fluorite CdF2 [#225] | mBJ | calculated direct band gap 7.048 eV [observed: smallest direct gap 8.7 eV]
cubic WVSi [#216] | GGA-PBEsol | electronic density of states near the Fermi level (within about 0.2 eV) 0.841 states/eV per atom | average Fermi velocity 3.080 10⁵ m/s | electron spin polarization in an energy window around E_F -3.93 % | maximum site-projected spin moment 0.948 μ_B
tetragonal Y2AsPO8 [#119] | rSCAN | formation energy per atom -3.02 eV per atom
tetragonal SnPb2S3 [#139] | DFT-LDA | formation energy per atom -0.66 eV per atom
cubic GeCoSi [#216] | r²SCAN | calculated energy gap 0.00 eV
MoAg2 [Immm] | PET-OMat-S (machine-learned potential) | lowest optical-branch frequency at the BZ center (negative for an imaginary mode) 90.35 cm-1
cubic B4P3N [#215] | GGA-PBE | conduction-band effective mass 0.47 m_e
Nb2Mo [P-3m1] | GGA-PBEsol | elastic-constant Debye temperature T_D 323.5 K
hexagonal close-packed Na | GGA-PBE | average volume per atom 36.8 A^3/atom [observed: volume 37.81 Å³/atom (5 K, diffraction)]
rock-salt YS, P = 0.5 GPa | GGA-PBE | electronic density of states near the Fermi level (within about 0.2 eV) 0.443 states/eV per atom | average Fermi velocity 9.024 10⁵ m/s
tetragonal Al3PSb2 [#119] | GGA-PBEsol | elastic-constant Debye temperature T_D 328.2 K
NbMo [Pm-3m] | PET-OMAD-S (machine-learned potential) | formation energy per atom -0.11 eV per atom
tetragonal Cu2Ca [#139] | r²SCAN | formation energy per atom 0.04 eV per atom
Li2Zn2AsP [P-4m2] | GGA-PBEsol | density 4.314 g cm⁻³ | nearest-neighbor distance averaged over all atoms 2.486 Å | mean interatomic distance between phosphorus and its 8 nearest neighbouring atoms 2.481 Å | mean interatomic distance between arsenic and its 8 nearest neighbouring atoms 2.523 Å
tetragonal Ge2Si [#141], +2% (001) biaxial strain | GFN1-xTB (tight binding) | ΔE vs. the undeformed cell 6.173 meV atom⁻¹ | average of the two in-plane principal stresses (tension taken as positive) 2.046 GPa
defect chalcopyrite Ga2CdTe4 [#82] | GGA-PBEsol | VRH shear modulus G 17.48 GPa | Young's modulus (Voigt–Reuss–Hill average) 44.05 GPa | single-crystal elastic constant C11 44.71 GPa | single-crystal elastic constant C12 19.04 GPa | single-crystal elastic constant C13 25.56 GPa | single-crystal elastic constant C33 47.37 GPa